{"formula": "O₆ScSr₂Ta", "sg": "No. 123", "case": "[110]–[001] shear strain: +3.6%", "xc": "LDA", "remark": "doubtful", "conduction-band effective mass [mₑ]": 0.40}
{"formula": "GeO₄Sn", "sg": "No. 12", "xc": "r²SCAN", "theoretical energy band gap [eV]": 2.90}
{"formula": "hafnium nitride (HfN)", "sg": "No. 194", "xc": "GGA-PBEsol", "ρ_calc [g/cm3]": 13.95, "unit-cell edge length a [Å]": 3.131, "⟨d_NN⟩ (Hf site, 6-fold coordination) [Å]": 2.256, "experiment": "HfN (cubic, Fm-3m): density 13.8 g/cm³ (298 K)"}
{"formula": "Cu₂O₄Pt", "sg": "No. 88", "xc": "GGA-PBEsol", "ρ_calc [g/cm3]": 8.604, "mean nearest-neighbour (NN) spacing [Å]": 1.883, "unit-cell edge length a [Å]": 5.338, "lattice constant c [Å]": 10.46, "⟨d_NN⟩ (Pt site, 4-fold coordination) [Å]": 1.949}
{"formula": "LuMgO₄Sc", "sg": "No. 39", "case": "at p = 6 GPa", "xc": "PBE0", "theoretical minimum direct band gap [eV]": 6.192}
{"formula": "Sb₂SrZn₂", "sg": "No. 164", "xc": "GGA-PBEsol", "unit-cell edge length a [Å]": 4.481, "lattice constant c [Å]": 7.609, "ρ_calc [g/cm3]": 5.797, "mean nearest-neighbour (NN) spacing [Å]": 2.810, "shortest Sr nearest-neighbour distance [Å]": 3.304, "maximum distance from Sr to its first-shell neighbors [Å]": 3.304, "experiment": "a = 4.5, c = 7.716 Å (diffraction)"}
{"formula": "As₂O₉PbSb₂", "sg": "No. 139", "xc": "GGA-PBE", "E_form [eV per atom]": -1.07}
{"formula": "Ge₃O₈Si", "sg": "No. 148", "case": "(101̄0) in-plane biaxial strain of -3%", "xc": "r²SCAN", "atomic volume [Å³ per atom]": 8.0}
{"formula": "lanthanum yttrium oxide (LaYO₃)", "sg": "No. 156", "xc": "GGA-PBE", "bulk elastic modulus [GPa]": 121}
{"formula": "CoCuAl", "sg": "F-43m", "xc": "GGA-PBEsol", "lowest zone-centre optic mode frequency (negative when imaginary) [cm-1]": 212.5}
{"formula": "Ag₂Gd₄SbTb", "sg": "No. 140", "xc": "PBE+U", "E_form [eV per atom]": -0.41}
{"formula": "Ba₂O₆SnTi", "sg": "No. 123", "case": "(100) in-plane biaxial strain of -0.8%", "xc": "GGA-PBE", "energy difference ΔE with respect to the unstrained lattice [meV/atom]": 1.818, "average of the two in-plane principal stresses (tension taken as positive) [GPa]": -2.425}
{"formula": "MoNbSi₆W", "sg": "No. 42", "case": "(001) in-plane biaxial strain of -0.8%", "xc": "GGA-PBEsol", "maximum distance from Si to its first-shell neighbors [Å]": 2.650, "lattice strain perpendicular to the (001) planes [%]": 0.257}
{"formula": "ReSSe", "sg": "No. 164", "xc": "r2SCAN+rVV10", "density of states within about 0.2 eV of the Fermi energy [states/eV per atom]": 0.793}
{"formula": "CoNiSi2", "sg": "P4/mmm", "case": "-1.2% biaxial strain in the (100) plane", "xc": "PET-OMat-S (machine-learned potential)", "remark": "without LO-TO splitting", "top zone-centre optical mode [cm-1]": 375}
{"formula": "CoIrNi₂Si₈", "sg": "No. 10", "xc": "SevenNet-l3i5 (machine-learned potential)", "bulk elastic modulus [GPa]": 151}
{"formula": "Al₃InO₈Zn₂", "sg": "No. 8", "case": "+2% [100] uniaxial strain", "xc": "PBEsol+D3(BJ)", "atomic volume [Å³ per atom]": 10.5}
{"formula": "ruthenium aluminide (RuAl)", "sg": "No. 221", "case": "at the lattice parameters of NiAl", "xc": "LDA", "remark": "doubtful", "Fermi velocity averaged over the Fermi surface [10⁵ m/s]": 6.745}
{"formula": "CdHgSe₃Sn", "sg": "No. 156", "xc": "r²SCAN", "hole eff. mass (directional harmonic avg.) [mₑ]": 0.572}
{"formula": "Ba₂CuO₆Te", "sg": "No. 139", "xc": "GGA-PBE", "atomic volume [Å³ per atom]": 14.5, "experiment": "Ba2CuO6Te (I4/m): volume 13.50 Å³/atom (diffraction)"}
{"formula": "HfW2Si6", "sg": "C2/m", "xc": "PET-OMat-S (machine-learned potential)", "bulk elastic modulus [GPa]": 173}
{"formula": "BiS₄SbSn", "sg": "No. 160", "xc": "LDA", "bulk elastic modulus [GPa]": 50}
{"formula": "Al₂PSbZr₄", "sg": "No. 6", "case": "(001) in-plane biaxial strain of +1.5%", "xc": "GGA-PBE", "atomic volume [Å³ per atom]": 20.2}
{"formula": "cubic cesium hexafluoroaluminate", "case": "+1% [111] uniaxial strain", "xc": "GGA-PBEsol", "atomic volume [Å³ per atom]": 19.6, "experiment": "unstrained Cs3AlF6 (Fm-3m): volume 20.26 Å³/atom (diffraction)"}
{"formula": "BiSb₃Te₆", "case": "sheet", "xc": "HSE06@PBE", "theoretical energy band gap [eV]": 1.13}
{"formula": "CuPt-ordered AsGa₂P", "sg": "No. 160", "xc": "GGA-PBE", "Hill-averaged shear modulus G_H [GPa]": 44.20, "Hill-averaged Young's modulus [GPa]": 109.6, "stiffness matrix element C11 [GPa]": 136.3, "stiffness matrix element C12 [GPa]": 41.01, "stiffness matrix element C13 [GPa]": 32.98}
{"formula": "Cu₂IP", "sg": "No. 166", "xc": "PET-OMat-S (machine-learned potential)", "bulk elastic modulus [GPa]": 61}
{"formula": "NbS₆Zr₂", "sg": "No. 164", "case": "at p = 3 GPa", "xc": "LDA+SOC", "theoretical energy band gap [eV]": 0.00}
{"formula": "HfO₈V₃", "sg": "No. 71", "xc": "GGA-PBE", "E_form [eV per atom]": -2.56}
{"formula": "Co3PdCu2", "sg": "P3m1", "xc": "GGA-PBEsol", "magnetic moment per atom [μB/atom]": 0.90}
{"formula": "Ag₂AlCo", "sg": "No. 123", "xc": "EAM (force field)", "remark": "without LO-TO splitting", "top zone-centre optical mode [cm-1]": 288}
{"formula": "HfLi₂MoO₆", "sg": "No. 148", "xc": "PBEsol0", "theoretical energy band gap [eV]": 4.19}